When the (0001) surface of alpha-quartz SiO2 (P3221) (5.4 Å film) is calculated with PBE, the CBM depth below vacuum is 4.77 eV. Experimentally, SiO2 (amorphous) has an electron affinity of 0.9 eV (300 K, approximate).
When a neutral W-site vacancy (VW) in TiWSi4 (No. 22) (36-site supercell, all Δμ = 0 relative to the elemental phases) is calculated with PET-MAD-S 1.6 (machine-learned potential), the E_form is 2.86 eV.
When ordered InAs0.375P0.125Sb0.5 (No. 156) is calculated with PET-OMAD-S (machine-learned potential), the E_f is -0.10 eV atom⁻¹.
When a neutral Si-site vacancy (VSi) (next to 1 Ni and 3 Ru) in Mo3RuNi2Si3 (No. 156) (supercell of 36 atoms) is calculated with PBE, the density of electronic states g(E) within roughly 0.4 eV on either side of the Fermi level is 0.555 states/eV per atom.
We ran r2SCAN on a neutral Sn vacancy in Ag3Cu3AlSn (Pm) (32-atom cell) and found that its mean radial displacement of the defect's first coordination shell (positive outward) is -0.061 angstrom and its largest atomic shift in the host crystal is 0.505 angstrom.
We ran PBEsol on a neutral In vacancy in Cu2InGaO4 (P-3m1) (32-atom cell) and found that its mean radial displacement of the defect's first coordination shell (positive outward) is 0.121 angstrom and its largest atomic shift in the host crystal is 0.229 angstrom.
When a neutral N-site vacancy (VN) (site 2 of 2) in beta-Si3N4 (supercell of 28 atoms) is calculated with WC (remark: doubtful), the total magnetization of the cell is 0.312 Bohr magnetons and the highest spin moment of any atom is 0.088 Bohr magnetons.
We ran EAM (force field) on TaWMo (No. 156) and found that its average volume per atom is 16.4 A^3/atom.
We ran rSCAN on Bi on the Te site (BiTe) (next to 3 Re) in ReMoS2Te2 (No. 156) (1/8 substitution) and found that its density of electronic states g(E) within roughly 0.4 eV on either side of the Fermi level is 0.304 states/eV per atom.
We ran PBEsol on a NbVCO(11-20) slab (No. 160) (9.1 Å thick layer) and found that its work function Φ is 3.78 eV.
When the (001) surface of Sr2HfZrO6 (P21/c) (8.8 Å film) is calculated with PBEsol, the valence band maximum below the vacuum level is 5.80 eV.
We ran SevenNet-l3i5 (machine-learned potential) on ordered HfGe1.5Si0.5N4 (No. 166) and found that its E_f is -0.53 eV atom⁻¹.
When a K4ZnP2(11-20) slab (No. 166) (5.7 Å thick layer) is calculated with r2SCAN, the CBM depth below vacuum is 1.18 eV.
We ran r2SCAN on a ScAu2(100) slab (No. 139) (5.3 Å thick layer) and found that its work function Φ is 3.95 eV.
We ran r2SCAN on I substituting for Te (next to 6 In) in In2GaTe3 (P-3m1) (1 in 12) and found that its a-axis lattice constant is 4.362 angstrom, its c-axis lattice parameter is 10.70 angstrom, its mean dopant–neighbour distance over the 6 closest atoms is 3.275 angstrom and its change in average atomic volume is 2.414 %.
When a (010) film of SnSiO4 (about 10 Å thick ({110} on the underlying tetragonal axes), with Se for the outermost O) is calculated with WC, the work function Φ is 5.36 eV.
We ran PET-OMat-S (machine-learned potential) on WVO4 (No. 65) (remark: doubtful: it relaxed to a cell whose proportions differ from the given one's by over 8%) and found that its Hill shear modulus is 81.86 GPa and its Hill-averaged Young's modulus is 217.5 GPa.
We ran PBE on neutral Li in an interstitial position (Li_i) in ordered Si0.5Ge0.5 (No. 1) (supercell size: 32 atoms, chemical potential limit: Ge-rich) (remark: doubtful: it includes the strain energy of another functional's geometry) and found that its E_form is 0.38 eV.
When Pb on the Sb site (PbSb) in sudburyite (PdSb) (1/16 substitution) is calculated with LDA, the a-axis lattice constant is 4.070 angstrom, the c-axis lattice parameter is 5.530 angstrom, the mean dopant–neighbour distance over the 6 closest atoms is 2.809 angstrom and the change in average atomic volume is 0.248 %.
We ran PBEsol on Co3NiSi8 (No. 221) and found that its average volume per atom is 12.7 A^3/atom.
When InGa5P3Sb3 (Pm) is calculated with PW91, the average volume per atom is 26.1 A^3/atom.
When neutral Li in an interstitial position (Li_i) in 3R graphite (C) ((0001)-oriented, in-plane biaxial strain of -0.75%, supercell size 32 atoms) is calculated with r2SCAN+rVV10, the theoretical HOMO-LUMO gap is 0.000 eV.
When neutral H in an interstitial position (H_i) in rocksalt ZnO (supercell size: 32 atoms, chemical potential limit: Zn-rich) is calculated with PET-OMat-S+D3(BJ) (machine-learned potential), the E_form is 1.67 eV.
We ran LDA on a 2D sheet of InS (No. 194) (thickness of 2 layers) and found that its theoretical smallest direct gap is 1.316 eV. As measured, bulk InS (orthorhombic, Pnnm) has a smallest direct gap of 2.58 eV (single crystal, 10 K, optical absorption).